Calculated properties

DFT-PBE gives the point defect Ca_Rb in orthorhombic rubidium bromide (Immm) (under +3% of biaxial strain in the (110) plane, 1 in 16) (remark: doubtful) a total spin moment ms of the cell of 0.114 μ_B and a maximum local spin moment of 0.003 μ_B.
rev-vdW-DF2 predicts that an ultrathin sheet of monoclinic In6Se5S (Cm) (2 layers) (remark: doubtful) has a CBM depth below vacuum of 4.99 eV.
PET-OMAD-S (machine-learned potential) predicts that a (010) slab of orthorhombic PtPdGeSi (Pmc21) (12.2 Å film) (remark: doubtful: the cell's symmetry or starting geometry may have kept it from a lower structure) has a surface energy per unit area of 1.65 J m-2.
B3LYP predicts that a (11-20) slab of wurtzite indium(III) nitride (P63mc) (3.6 Å film) has a calculated band gap Eg of 2.25 eV. When bulk InN (P63mc) is measured, the band gap is 0.7 eV (photoluminescence).
DFT-r2SCAN gives the (100) surface of WTi5C6 (C2/m) (6.4 Å film) a vacuum work function of 4.00 eV.
rev-vdW-DF2 gives a (100) slab of orthorhombic ordered Ta0.5Nb0.5N (Imm2) (7.3 Å film) an average DOS within approximately ±0.2 eV of the Fermi level of 0.511 states/eV per atom.
AM05 predicts that trigonal TaMo2CrN4 (P3m1) (remark: doubtful: a missing or small moment may come from starting with too little spin, or none) has an average DOS within approximately ±0.4 eV of the Fermi level of 0.423 states/eV per atom.
MACE-MPA-0 (machine-learned potential) gives rhombohedral MgHgSi2O6 (R3) a formation enthalpy of -2.26 eV per atom.
PBE+D3(BJ) gives monoclinic In6TeSe2S3 (Cm) a bulk modulus of 27 GPa.
DFT-PBE predicts that trigonal ordered In0.75Al0.25N (P3m1) has an a of 3.457 Å and a unit-cell edge length c of 11.29 Å.
DFT-PBE gives hexagonal rubidium graphite (P6/mmm) an elastic stiffness constant C33 of 32.34 GPa, an elastic stiffness constant C44 of 3.83 GPa and a Poisson's ratio (Voigt–Reuss–Hill average) of 0.217.
r2SCAN+rVV10 predicts that an ultrathin sheet of monoclinic WTeSe (Pm) (1 layer) (remark: doubtful) has a CBM depth below vacuum of 4.79 eV.
MACE-MPA-0 (machine-learned potential) gives HfZrO4 (P21/c) an atomic volume of 13.0 Å³/atom.
DFT-PBE gives N substituting for O (next to 3 Ga) in GaAlO3 (Cm) (5.56% N) an a of 12.26 Å, a unit-cell edge length b of 3.017 Å, a unit-cell edge length c of 5.783 Å, a ⟨d⟩ from the doped site to its 3 NNs of 1.926 Å and a volume change per atom of 0.825 %.
PBEsol+D3(BJ) gives a (311) slab of antifluorite magnesium germanide (17.3 Å film) a surface energy per unit area of 1.55 J m-2.
DFT-PBE predicts that zinc-blende mercuric telluride has a highest Gamma-point phonon wavenumber of the calculated cell of 121.1 cm^-1.